WC predicts that MnTe in P6₃/mmc (+2% (0001) biaxial strain, out-of-plane dimension fixed) has a calculated band gap of 0.00 eV. In experiments on MnTe (P63/mmc), the band gap is 1.3 eV (roughly, an indirect gap, at liquid-helium temperature, on a bulk sample).
GGA-PBE gives Hf2TiN3 in C2/m (+1.2% uniaxial strain along [001]) a volume of 11.2 Å³/atom.
DFT-LDA predicts that HfTa₃Si₄ in Pmmm has an electronic density of states near the Fermi level (within about 0.2 eV) of 0.404 states/eV per atom.
r²SCAN predicts that In₂Ga₂P₃As in R3m (+3% axial strain in the [0001] direction) has a hole conductivity effective mass (directional harmonic mean) of 0.150 m₀, a strain energy per atom of 8.711 meV atom⁻¹ and a uniaxial normal stress (compression negative) of 3.969 GPa.
r²SCAN gives PbSe₂O₅ in P2₁/c (-1.5% axial strain in the [010] direction) an a-axis length of 4.589 Å, a b of 9.389 Å, a unit-cell edge length c of 12.56 Å, a density of 5.844 g/cc, an average nearest-neighbour interatomic distance of 1.800 Å and a d_min(Se–first shell) of 1.670 Å. When PbSe2O5 (P21/c) is measured, a = 4.515 Å (295 K, diffraction structure determination, on the paper's own axes). When unstrained PbSe2O5 (monoclinic) is measured, the density is 5.93 g/cm³ (X-ray diffraction).
GGA-PBE predicts that a nanosheet of MnPTe₃ has a magnetic moment per atom of 0.33 μB/atom.
r²SCAN predicts that AgInI₂ in I4/mcm has an a-axis length of 8.411 Å, a unit-cell edge length c of 7.670 Å, a density of 5.833 g/cc, an average nearest-neighbour interatomic distance of 3.067 Å, a d_min(In–first shell) of 3.634 Å and a maximum distance from In to its first-shell neighbors of 4.205 Å.
PET-OMAD-S (machine-learned potential) gives Ga₅P₄As in R3m a volume of 20.6 Å³/atom.
GGA-PBEsol predicts that Mg₂CeLa in Fm3̄m (+1% (001) biaxial strain, out-of-plane dimension fixed) has a magnetic moment per atom of 0.23 μB/atom.
r²SCAN gives Li₂MnO₂F in Cc (+2% biaxial strain parallel to (001)) a magnetic moment per atom of 0.67 μB/atom.
GFN1-xTB (tight binding) predicts that Al₈P₅As₃ in Pm has a wavenumber of the lowest-lying optical phonon at the Brillouin zone centre (negative if imaginary) of 63.42 1/cm.
PET-MAD-S 1.6 (machine-learned potential) gives Hf₂ZrTiN₄ in Pmm2 (-2% biaxial strain parallel to (001)) a strain energy per atom of 13.21 meV atom⁻¹ and an average in-plane normal stress (+ tensile, − compressive) of -9.640 GPa.
PBE+D3(BJ) predicts that W₃MoTe₈ in Pm (+2% biaxial strain parallel to (001)) has an a-axis length of 6.401 Å, a b of 3.558 Å, a unit-cell edge length c of 13.23 Å, a density of 9.218 g/cc, an average nearest-neighbour interatomic distance of 2.749 Å and a d_min(W–first shell) of 2.708 Å.
GGA-PBEsol predicts that ZnO (under 2 GPa pressure) has an a-axis length of 3.223 Å, a unit-cell edge length c of 5.202 Å, a density of 5.774 g/cc, an average nearest-neighbour interatomic distance of 1.965 Å, a d_min(Zn–first shell) of 1.965 Å and a maximum distance from Zn to its first-shell neighbors of 1.972 Å. In the lab, ZnO (P63mc) at ambient pressure shows a = 3.25, c = 5.21 Å. In the lab, ZnO (zincite, P63mc) at ambient pressure shows a density of 5.606 g/cm³.
GGA-PBEsol gives SrTiPt2Ga2 in Imm2 a volume of 19.2 Å³/atom.
GGA-PBEsol gives Pb₃SSeTe in I4mm a volume of 29.3 Å³/atom.
GGA-PBEsol predicts that YSc2AlN4 in I4/mmm has a volume of 11.4 Å³/atom.
GGA-PBE gives NiB₂C₂ in Pnnm an a-axis length of 4.689 Å, a b of 6.472 Å and a unit-cell edge length c of 2.724 Å.
PET-OMAD-S (machine-learned potential) gives Pt₄GeSi₃ in Pmc2₁ a volume of 15.2 Å³/atom.
GGA-PBEsol predicts that Zn₃Al₂SnO₈ in Cm (cell parameters taken from Cd₃Al₂SnO₈) (remark: doubtful) has a hole conductivity effective mass (directional harmonic mean) of 2.419 m₀.
MACE-MPA-0 (machine-learned potential) gives TiTaCo₈Cu₂ in R3m (under uniaxial strain of -3% in the [0001] direction, other dimensions fixed) a strain energy per atom of 12.23 meV atom⁻¹ and a uniaxial normal stress (compression negative) of -11.27 GPa.
GGA-PBEsol gives SnMo₃S₈ in P6̄m2 a calculated band gap of 0.00 eV.
MACE-MPA-0 (machine-learned potential) predicts that GeBi₂S₂Te₂ in I4̄m2 has a volume of 29.0 Å³/atom.
MACE-MPA-0 (machine-learned potential) predicts that TiZr2WSi4 in Pmm2 (remark: without LO-TO splitting) has a maximum zone-center phonon frequency (no LO-TO splitting) of 343 1/cm.
PBE+D3(BJ) predicts that CdTe has a G_VRH of 12.44 GPa, an isotropic Young's modulus in the Voigt–Reuss–Hill (VRH) scheme of 33.84 GPa, a C11 of 50.10 GPa, a C12 of 35.54 GPa and a C44 of 17.81 GPa. In the lab, it shows a shear modulus of 13.9 GPa (polycrystal), a Young's modulus of 36.52 GPa (cubic), a C11 of 53.3 GPa (single crystal, 293 K, ultrasonic), a C12 of 37.4 GPa (293 K) and a C44 of 19.5 GPa.
PBEsol+D3(BJ) gives Sb₂S₃ in C2/m (-3% axial strain in the [100] direction) a calculated band gap of 0.73 eV. In experiments on unstrained Sb2S3 (orthorhombic), the band gap is 1.7 eV (0 K, approximate).
MACE-MPA-0 (machine-learned potential) predicts that Cs2La2Sb2O in Imm2 has a volume of 34.5 Å³/atom.
GGA-PBEsol predicts that Ga₃Al₂Sb₅ in Imm2 has a hole conductivity effective mass (directional harmonic mean) of 0.081 m₀.
GGA-PBE predicts that HfMoSi in Pnma (remark: doubtful: it includes the strain energy of another functional's geometry) has an enthalpy of formation of -0.69 eV/atom.
PBE+D3(BJ) predicts that BiSbSeTe₂ in R3m (-0.75% biaxial strain parallel to (0001)) (remark: without LO-TO splitting) has a maximum zone-center phonon frequency (no LO-TO splitting) of 173 1/cm.
PET-OMat-S (machine-learned potential) predicts that GaVC₂ in P3m1 (remark: without LO-TO splitting) has a maximum zone-center phonon frequency (no LO-TO splitting) of 823 1/cm.
GGA-PBE predicts that Ti₂NbCo₂Al₃ in Pmm2 has a maximum distance from Nb to its first-shell neighbors of 2.857 Å.